First-principles data

HSE06@PBE predicts that lanthanum lutetium oxide (P3m1) (at p = 12 GPa) has a theoretical minimum vertical band gap of 6.500 eV. In experiments on LaLuO3 (perovskite, Pnma) at ambient pressure, the optical gap is 5.6 eV.
GAM predicts that Rb4SSe (P4/mmm) (-1% biaxial strain in the (001) plane) has a theoretical minimum vertical band gap of 1.579 eV.
WC predicts that ordered Sn0.5Ge0.5O2 (P-421m) has a theoretical minimum vertical band gap of 0.841 eV.
HSE06@PBE predicts that elpasolite Cs2NaYF6 (Fm-3m) has a theoretical minimum vertical band gap of 9.363 eV.
DD-r2SCANH predicts that PbGe2Te3 (Cm) (+2% biaxial strain in the (001) plane, other dimensions held) has a theoretical minimum vertical band gap of 1.281 eV.
HSE06 predicts that ordered Ga0.25Al0.75P0.25As0.75 (Amm2) (+1.5% biaxial strain parallel to (001)) has a theoretical minimum vertical band gap of 1.841 eV.
LDA gives YScGa2N4 (C2/m) a theoretical minimum vertical band gap of 1.736 eV.
HSE06 predicts that InAgSe2 (P2/m) has a theoretical minimum vertical band gap of 0.877 eV. In the lab, InAgSe2 (I-42d) shows a band gap of 1.18 eV.
HSEsol gives scandium orthovanadate (P2/c) a theoretical minimum vertical band gap of 3.474 eV. As measured, ScVO4 (I41/amd) has an optical gap of 3.49 eV (77 K, lowest band of the luminescence excitation spectrum).
OFR2 gives Li2InAsS4 (I-42m) a theoretical minimum vertical band gap of 0.979 eV.
HSE06 predicts that In2Ga2BN5 (I-4m2) has a theoretical minimum vertical band gap of 1.916 eV and a harmonic mean of the directional hole effective masses of 0.380 m0.
GW (G₀W₀@HSE06) gives orthorhombic calcium metagermanate perovskite (-1.5% biaxial strain parallel to (100)) a theoretical minimum vertical band gap of 5.394 eV.
mBJ gives Cu2ZnSnS2Te2 (Fmm2) (at 8 GPa) a theoretical minimum vertical band gap of 0.203 eV.
r2SCAN gives AgCuZnSiSe4 (I-4) a theoretical minimum vertical band gap of 0.717 eV.
M11 predicts that aluminium arsenide (P42/mnm) (ε = -3.6% along [110], all other strain components zero) has a theoretical minimum vertical band gap of 6.180 eV. When unstrained AlAs (F-43m) is measured, the smallest direct gap is 3.1 eV.
HSE06 gives ZnGaAlS4 (I-4) a theoretical minimum vertical band gap of 4.073 eV.